[MACE-MPA-0 (machine-learned potential)] tetragonal CoPt4Fe3 (I4/mmm) (remark: not the ground state): cell volume per atom = 14.0 Å3/atom
[OFR2] HfCuGeSi (P4/nmm): cell volume per atom = 15.4 Å3/atom
[DFT-r2SCAN] monoclinic BaSiP2O8 (C2/m): cell volume per atom = 12.5 Å3/atom
[SevenNet-l3i5 (machine-learned potential)] B2 RhIn: cell volume per atom = 17.1 Å3/atom [measured: volume = 16.32 Å³/atom (diffraction)]
[DFT-PBEsol] orthorhombic ScCrO4 (Cmcm): cell volume per atom = 12.8 Å3/atom
[MACE-MPA-0 (machine-learned potential)] tetragonal TlSe: cell volume per atom = 31.1 Å3/atom [measured: volume = 28.02 Å³/atom (diffraction)]
[PET-OMat-S (machine-learned potential)] PbBPO5 (P3121), +1.2% biaxial strain in the (10-10) plane: cell volume per atom = 12.5 Å3/atom [measured: unstrained PbBPO5 (P3121): volume = 11.55 Å³/atom (diffraction)]
[rVV10] C3F6 (P-1), at 1 GPa: cell volume per atom = 11.5 Å3/atom